Formula; Space group; System; Method; Remark; Calculated band-gap energy [eV]; experiment
zinc-blende GaN; F-43m; -; LDA; -; 1.82; band gap 3.3 eV (zincblende, low temperature)
trigonal Si2TiO6; #164; -; PBEsol; -; 0.86; -
hexagonal Y3NTe3; #189; -; r2SCAN; -; 0.32; -
orthorhombic Si2C3; #74; 9 GPa; optB86b-vdW; -; 0.00; -
ZnSnO3; R32; -; LDA; -; 0.98; ZnSnO3 (phase not stated): band gap 3.5 eV (1e+20 carriers per cm³)
monoclinic ordered In0.25Ga0.5Al0.25Sb; #8; 3 GPa; PBE; doubtful: the gap is so narrow that the bands may be crossed or inverted; 0.04; -
BPS4; I222; -; HSE06@PBE; -; 2.95; BPS4 (alloy, Ibam): band gap 3.3 eV (UV-vis-NIR spectroscopy)
Sn5C4Ge; P3m1; -; r²SCAN+rVV10; -; 0.00; -